Calculated properties

formula & space group & system & theory & remark & result & experiment \\
\hline
Zr2HfO6 & No. 5 & - & WC & doubtful: it includes the strain energy of another functional's geometry & formation energy from the elements -3.18 eV/atom & - \\
PbSi2N4 & No. 122 & in the unit cell of GeSi2N4 & PBE & - & static dielectric constant ε_0 21.9 & - \\
Al8C3Ge3 & C2/m & - & PET-OMat-S (machine-learned potential) & - & lowest Γ-point phonon frequency excluding acoustic modes (imaginary reported as negative) -232.9 cm-1 & - \\
ScSbSTe2 & R3m & on the lattice of InSbSTe2 & PBE+D3(BJ) & - & compression modulus 34 GPa & - \\
PtPdTe4 & P2/m & +2% biaxial strain in the (001) plane & PBEsol & - & mean atomic volume 24.7 Å³ per atom & - \\
IrPdGe2 & P21 & - & PET-OMat-S (machine-learned potential) & - & lowest Γ-point phonon frequency excluding acoustic modes (imaginary reported as negative) 65.22 cm-1 & - \\
ReMoTe4 & No. 187 & under 3 GPa pressure & optB86b-vdW & - & net magnetic moment μ 0.08 μ_B/atom & - \\
PdCo3Fe4 & No. 65 & - & r2SCAN & - & electronic DOS in a window of about ±0.2 eV centered on the Fermi energy 0.732 states/eV per atom; spin polarization around the Fermi energy -63.34 %; largest local spin magnetic moment μ_spin 3.112 μB & - \\
Cu2YBaO5 & No. 123 & - & r2SCAN & - & calculated E_gap 0.00 eV & - \\
In8NiCuMn2 & No. 89 & - & PBEsol & - & net magnetic moment μ 0.01 μ_B/atom & - \\
TiZrNbO6 & No. 156 & - & PBE & - & formation energy from the elements -2.84 eV/atom & - \\
PbZrSn2O6 & No. 225 & - & PBEsol & - & formation energy from the elements -1.58 eV/atom & - \\
beta-Sn & I41/amd & +2% biaxial strain in the (001) plane, other dimensions held & PBEsol & without LO-TO splitting & highest Γ-point phonon frequency 117 cm-1 & unstrained Sn (β-Sn, I41/amd): highest zone-centre phonon = 132.5 cm⁻¹ (Γ5 mode, neutron scattering) \\
fcc cobalt & - & - & PBE & - & electronic DOS in a window of about ±0.2 eV centered on the Fermi energy 1.192 states/eV per atom; average Fermi velocity 3.672 10⁵ m/s; spin polarization around the Fermi energy -74.49 %; G_VRH 101.7 GPa; Hill Young's modulus E_H 263.5 GPa; elastic constant C11 294.4 GPa & Young's modulus = 199.7 GPa (β (fcc), 298 K), C11 = 225 GPa (298 K); Co (P63/mmc): shear modulus = 75 GPa \\
Sr3Zr3Co2Ni2 & Cm & -0.5% biaxial strain in the (100) plane & PBEsol & - & cell length a 14.28 Å; b-axis length 3.584 Å; c 9.874 Å; theoretical density 5.654 g/cm^3; nearest-neighbor distance averaged over all atoms 2.575 Å; minimum first-shell distance around Sr 2.904 Å & - \\
NiHfGe & No. 216 & - & MACE-MPA-0+D3(BJ) (machine-learned potential) & - & mean atomic volume 16.3 Å³ per atom & - \\
PtZrP2Cl2 & No. 6 & - & SevenNet-l3i5+D3(BJ) (machine-learned potential) & doubtful: it relaxed to a cell whose proportions differ from the given one's by over 8% & mean atomic volume 20.4 Å³ per atom & - \\
SiGe5N8 & No. 82 & - & PET-MAD-S 1.6 (machine-learned potential) & - & G_VRH 117.4 GPa; Hill Young's modulus E_H 299.0 GPa; elastic constant C11 307.0 GPa; elastic constant C12 175.3 GPa; elastic constant C13 174.8 GPa; elastic constant C33 313.5 GPa & - \\
PdHfSe4 & No. 10 & - & rVV10 & - & calculated E_gap 0.00 eV & - \\
SnZrSrBaO6 & No. 216 & +0.8% equibiaxial strain in (001) & MACE-MPA-0 (machine-learned potential) & - & mean atomic volume 14.8 Å³ per atom & - \\
ReSeTe & No. 156 & - & LDA & doubtful: it includes the strain energy of another functional's geometry & formation energy from the elements 0.05 eV/atom & - \\
GeSi3 & No. 160 & +1.5% equibiaxial strain in (0001) & LDA & - & calculated minimum vertical band gap 0.871 eV & - \\
Zn8Co2ZrBa & No. 187 & nonmagnetic calculation & PBE & - & calculated E_gap 0.00 eV & - \\
2H-silicon carbide & No. 186 & initial structure: wurtzite & PBE+D3 & - & calculated E_gap 2.46 eV & band gap = 3.33 eV (2H, indirect, exciton gap) \\
Ag3Ta & No. 221 & uniaxial strain ε = -3% along [111] & AM05 & - & calculated E_gap 0.00 eV & - \\
FeY3B7 & No. 63 & - & PBE & - & mean atomic volume 11.3 Å³ per atom & volume = 11.59 Å³/atom (diffraction) \\
AlGa3In2P6 & No. 156 & - & SevenNet-0 (machine-learned potential) & - & mean atomic volume 22.6 Å³ per atom & - \\
YBi2O4Cl & P4/mmm & +2.25% uniaxial strain along [001] & HSE06@PBE & - & calculated minimum vertical band gap 2.960 eV & - \\
Al7InP8 & No. 160 & - & PET-MAD-S 1.6 (machine-learned potential) & - & lowest Γ-point phonon frequency excluding acoustic modes (imaginary reported as negative) 41.33 cm-1 & - \\
ZnSnSSe & - & atomically thin sheet, uniaxially strained in-plane by +2%, normal to a shortest lattice vector, remaining dimensions unchanged & PBEsol & doubtful & electron affinity χ 4.72 eV & - \\
SnTiSe2Te2 & - & atomically thin sheet, in the unit cell of HfSnSe2Te2 & r2SCAN & - & electronic DOS in a window of about ±0.2 eV centered on the Fermi energy 0.297 states/eV per atom & - \\
corundum-type gallium oxide & - & under 3 GPa pressure & PBE & - & volumetric strain -1.450 % & - \\